| Formula | Symmetry | measured | Functional | Magnetization due to electron spin [T] |
|---|---|---|---|---|
| Heusler Pd2MnGe | Fm-3m | saturation moment per atom 0.8 μB | r²SCAN with spin–orbit coupling | 0.87 |
| Rb₂Cu(O₂)Cl₄ | I4/mmm | - | r²SCAN with spin–orbit coupling | 0.15 |
| TlAg₃MnSe₄ | P4̄3m | - | r²SCAN with spin–orbit coupling | 0.14 |
| eta-carbide-type W₃Co₃N | - | - | r²SCAN with spin–orbit coupling | 0.75 |
| Ni₃MoTe₄ | P4̄3m | - | r²SCAN with spin–orbit coupling | 0.10 |
| TiFe4Ir | F-43m | - | r²SCAN with spin–orbit coupling | 1.51 |
| NiMn₅S₈ | F4̄3m | - | r²SCAN with spin–orbit coupling | 0.42 |
| GaV4S8 | F-43m | saturation moment per atom 0.062 μB | r²SCAN with spin–orbit coupling | 0.26 |
| Ti₅Mn₃ | P4/mmm | - | r²SCAN with spin–orbit coupling | 0.15 |
| Cr3Al | Fm-3m | - | r²SCAN with spin–orbit coupling | 0.65 |
| η-carbide-type Mo₃Co₃N | - | - | r²SCAN with spin–orbit coupling | 0.84 |
| Rb₂EuCl₄ | I4/mmm | - | r²SCAN with spin–orbit coupling | 0.33 |
| B2 ZrCo | Pm-3m | - | r²SCAN with spin–orbit coupling | 0.35 |
| Co₂HfSi | Fm3̄m | - | r²SCAN with spin–orbit coupling | 0.45 |
| MoFeSb | F4̄3m | - | r²SCAN with spin–orbit coupling | 0.22 |
| FeCo₃ | Fm3̄m | - | r²SCAN with spin–orbit coupling | 2.24 |
| Eu₂Mg(BO₃)₂ | C2/m | - | r²SCAN with spin–orbit coupling | 1.32 |
| Co₃PtN | Pm3̄m | - | r²SCAN with spin–orbit coupling | 1.20 |
| FeRhIrGa | F4̄3m | - | r²SCAN with spin–orbit coupling | 0.99 |
| MgFeGa | P4/nmm | - | r²SCAN with spin–orbit coupling | 0.53 |
| Y₃Fe₇Co₂ | R3̄m | - | r²SCAN with spin–orbit coupling | 1.13 |
| ScFe₄Zn | F4̄3m | - | r²SCAN with spin–orbit coupling | 1.26 |
| Ti₄Mn₃Ru | P4/mmm | - | r²SCAN with spin–orbit coupling | 0.27 |
| WFe4Rh | F-43m | - | r²SCAN with spin–orbit coupling | 1.43 |
| MnFeNiSn | F4̄3m | MnFeNiSn (alloy, disordered quaternary Heusler, F-43m): saturation moment per atom 1.045 μB (magnetisation) | r²SCAN with spin–orbit coupling | 0.99 |
| GaMoF₆ | R3̄ | - | r²SCAN with spin–orbit coupling | 0.34 |
| MgZr₄Co₅ | P4/mmm | - | r²SCAN with spin–orbit coupling | 0.21 |
| Sc₂CrFe₃ | P6₃/mmc | - | r²SCAN with spin–orbit coupling | 0.36 |
| HfVFe₄ | F4̄3m | - | r²SCAN with spin–orbit coupling | 0.90 |
| La₂FeGa₆ | Fm3̄m | - | r²SCAN with spin–orbit coupling | 0.16 |
| TaMnRuIr | F4̄3m | - | r²SCAN with spin–orbit coupling | 0.95 |
| SrEuGe₂N₄ | I4̄ | - | r²SCAN with spin–orbit coupling | 0.72 |